DFT results

| formula | space group | system | method | remark | result | expt. |
|---|---|---|---|---|---|---|
| (001) LaIn2 surface | Imma | - | DFT (r2SCAN) | - | surface formation energy 0.83 J m⁻² | - |
| Sm16MoZn7Sb32 | I-42m | - | r2SCAN+rVV10 | 4f moments left out; the magnetic order is undecided | net magnetic moment μ 0.02 Bohr magnetons per atom | - |
| CuAlTeS | Cc | - | the study of doping limits (r2SCAN+rVV10, against HSE06's band edges) | - | upper limit of the Fermi level under n-type doping, measured down from the CBM 1.41 eV; p-type doping limit above the VBM 0.00 eV | - |
| Tl2Cu2SnS4 | Ibam | - | r2SCAN+rVV10 | - | ΔE_f -0.41 eV per atom | - |
| Mg2InCr3S8 | R-3m | - | hybrid DFT (HSE06) | - | computed smallest direct band-gap energy E_g,dir 2.74 eV | - |
| YNiIn2 | Cmcm | - | DFT (r2SCAN) | - | computed band gap 0.00 eV | - |
| Nb2ReOs | Fm-3m | (110) surface, slab: large | DFT (r2SCAN) | - | E_ads(O) from r2SCAN -2.426 eV | - |
| FeCd11As24 | C222 | - | hybrid DFT (HSE06) | - | computed band gap 1.06 eV | - |
| paranatrolite (Na2Al2Si3O10·3H2O) | - | - | DFT (r2SCAN) | - | crystal density 2.29 g/cc; decomposition energy ΔE_d (compound minus competing phases) 28 meV atom⁻¹; cohesive energy E_c 5.16 eV per atom | Na2Al2Si3O10(H2O)3 (paranatrolite): density = 2.2 g/cm³ (calculated from X-ray cell) |
| wurtzite-derived ZnSiN2 | - | - | DD-RSH-CAM with spin-orbit coupling | - | computed difference between the lowest direct and fundamental band gaps (E_dir − E_g) in DD-RSH-CAM 0.37 eV | - |
| CoV3O8 | Iba2 | - | r2SCAN+U | the magnetic order is undecided | largest atomic magnetic moment 2.56 μ_B; saturation magnetic polarisation J_s 0.00 T; energy advantage of parallel spin alignment over the best alternative arrangement 0.0 meV per magnetic atom | CoV3O8 (alpha, orthorhombic Ibam): ordered moment = 3.53 μB (for Co, 5 K, single crystal neutron diffraction) |
| Cu4In3AlSe8 | P1 | - | DFT (r2SCAN) | - | crystal density 5.48 g/cc; decomposition energy ΔE_d (compound minus competing phases) 3 meV atom⁻¹; cohesive energy E_c 3.52 eV per atom | - |
| LuAlO3 | Pnma | - | hybrid DFT (HSE06) | - | V/N 9.9 Å^3/atom | - |
| Sr2Au17 | R-3m | - | r2SCAN+rVV10 | - | elongation of the equilibrium morphology 1.07; ECS flatness 1; Wulff area ratio A_{hkl}/A_total for the dominant form 26 %; mean surface energy of the equilibrium morphology 1.145 J m⁻²; energy of formation of a 5 nm nanocrystal -0.112 eV per atom; particle sphericity from the Wulff construction 0.97 | - |
| RbCdGeAs2 | P-1 | - | r2SCAN+rVV10 | - | G 18 GPa; Young's modulus 46 GPa | - |
| Ti6WRh5 | Cmmm | neutral Ti vacancy defect, under titanium-rich conditions | DFT (r2SCAN) | - | formation energy 2.05 eV | - |